First-principles data

| Crystal | Symmetry | System | Method | Remark | Result | lab value |
|---|---|---|---|---|---|---|
| zinc-blende GaN | F-43m | - | PBEsol | - | empirical-model Hv 16.14 GPa; vL (polycrystal) 7.355 km/s; transverse acoustic velocity vT in polycrystalline form 4.180 km/s; Debye temperature from elastic constants 615.4 K | Knoop hardness 1830 kgf/mm², or 17.95 GPa (zincblende); GaN (P63mc): transverse speed of sound 4.44 km/s (from the single-crystal elastic constants); GaN (wurtzite, P63mc): longitudinal speed of sound 8 km/s, Debye temperature 600 K |
| TaNbCSe₂ | - | two-dimensional (2D) nanosheet, bilayer, 180° twist, Se on top of C | r²SCAN+D3(BJ) | - | average DOS within approximately ±0.2 eV of the Fermi level 0.224 states/eV per atom; interlayer binding energy of the bilayer 0.504 J/m² | - |
| Bi4Se2S | R-3m | - | mTASK | - | average DOS within approximately ±0.4 eV of the Fermi level 0.104 states/eV per atom | - |
| ZrSnSi2O8 | I-4 | 1 + 1 superlattice | AM05 | doubtful | hole effective mass mh* harmonically averaged over directions 1.490 m_0 | - |